Computed values

Ag2BeSnS4 (I-42m, No. 121) / r2SCAN+rVV10 / volume per atom 20.9 Å3/atom
Ge2Se3 (R-3m, No. 166) / r2SCAN+rVV10 / volume per atom 22.1 Å3/atom
dihafnium nitride (P-3m1, No. 164) / r2SCAN+rVV10 / volume per atom 15.4 Å3/atom
ScIn3N4 (Cm, No. 8) / r²SCAN / volume per atom 15.3 Å3/atom
LiAuS (Fddd, No. 70) / r2SCAN+rVV10 / volume per atom 18.6 Å3/atom; vs observed: volume 18.69 Å³/atom (153 K, diffraction)
NdPt3 (Pm-3m) / r²SCAN / volume per atom 18.2 Å3/atom; vs observed: volume 16.72 Å³/atom (diffraction)
GdPt2Sn (P6_3/mmc, No. 194) / r²SCAN / volume per atom 20.5 Å3/atom; vs observed: volume 20.15 Å³/atom (diffraction)
Cu2AlSe3 (Cc, No. 9) / r²SCAN / volume per atom 21.2 Å3/atom
Sc32AuSb31 (Im-3m, No. 229) / PBEsol / volume per atom 22.6 Å3/atom
YAl31C16Se8S8 (P1, No. 1) / r²SCAN / volume per atom 16.1 Å3/atom
Sr2Ho3Te6 (C2/m) / r²SCAN / volume per atom 34.9 Å3/atom
V2Te2O9 (Fdd2, No. 43) / r2SCAN+rVV10 / volume per atom 12.9 Å3/atom; vs observed: volume 13.21 Å³/atom (diffraction)
Zr3TiO (Pm-3m, No. 221) / r²SCAN / volume per atom 17.9 Å3/atom
Bi2MoO6 (C2/m, No. 12) / r2SCAN+rVV10 / volume per atom 13.5 Å3/atom; vs observed: Bi2MoO6 (Pca21): volume 13.62 Å³/atom (diffraction)
BaSr15Ge16O48 (Fm-3m, No. 225) / r2SCANh / volume per atom 10.9 Å3/atom
CaSnF6 (R-3, No. 148) / r2SCAN+rVV10 / volume per atom 14.9 Å3/atom
AuGe63 (P-43m, No. 215) / r²SCAN / volume per atom 22.9 Å3/atom
Pb3O2Br2 (C2/m, No. 12) / r2SCAN+rVV10 / volume per atom 25.1 Å3/atom; vs observed: Pb3O2Br2 (Pnma): volume 25.20 Å³/atom (diffraction)
Mg2HgSe3 (Cmc2_1, No. 36) / r²SCAN / volume per atom 27.3 Å3/atom
Mn2Al2As (C2/m, No. 12) / r²SCAN / volume per atom 15.8 Å3/atom
BaCaHf2O6 (I4mm, No. 107) / r²SCAN / volume per atom 14.3 Å3/atom
Co32Ge8Si24B (Cm, No. 8), spin polarisation off / r²SCAN / volume per atom 11.7 Å3/atom
La3Ni6Zn5 (Immm, No. 71) / r²SCAN / volume per atom 16.9 Å3/atom
hollandite BaRu6O12 (P4/n, No. 85) / r²SCAN / volume per atom 12.2 Å3/atom
Ag8Al7HfTe16 (I-4) / PBEsol / volume per atom 30.2 Å3/atom
chalcopyrite copper aluminium ditelluride / r2SCAN+rVV10 / volume per atom 27.0 Å3/atom
Ti8N5 (P-4m2) / PBEsol / volume per atom 11.3 Å3/atom
Na5YO4 (Immm, No. 71) / r²SCAN / volume per atom 14.2 Å3/atom
Bi4O7 (P-1) / HSE06 / volume per atom 15.7 Å3/atom; vs observed: volume 15.47 Å³/atom (diffraction)
HfTa63N64 (Fm-3m, No. 225) / r²SCAN / volume per atom 10.8 Å3/atom
Y2ZrN3 (P-3m1) / r²SCAN / volume per atom 13.6 Å3/atom
CrAl15Sb12As4 (R3m, No. 160) / HSEsol / volume per atom 27.2 Å3/atom